Calculated properties

| formula | symmetry | case | method | average volume per atom [Å³/atom] | measured |
|---|---|---|---|---|---|
| C<sub>10</sub>H<sub>8</sub> | P2<sub>1</sub>/c | - | HSE06+D3(BJ) | 9.2 | volume = 10.22 Å³/atom (173 K, diffraction) |
| rhombohedral ordered In0.2Ga0.2Al0.6P | R3m, no. 160 | biaxially strained by +2.4% in the (0001) plane | SCAN | 22.1 | - |
| AgCd<sub>2</sub>GaSe<sub>4</sub> | Cm | - | SevenNet-0+D3(BJ) (machine-learned potential) | 26.7 | - |
| HfCuIr<sub>2</sub>Co<sub>2</sub>Al<sub>2</sub> | P-4m2 | under biaxial strain of +1.5% in the (001) plane | r2SCAN | 13.6 | - |
| V<sub>7</sub>Co | I4/mmm | - | r2SCAN | 12.7 | - |
| orthorhombic KCNS | - | uniaxially strained by +2% along [100] | LDA | 18.7 | unstrained KCNS (Pbcm): volume = 20.93 Å³/atom (diffraction) |
| La<sub>2</sub>ScAlO<sub>6</sub> | I4/m | - | PBEsol | 11.9 | - |
| HfTiPt<sub>9</sub>In | I4/mmm | external pressure of 8 GPa | PBEsol | 15.0 | - |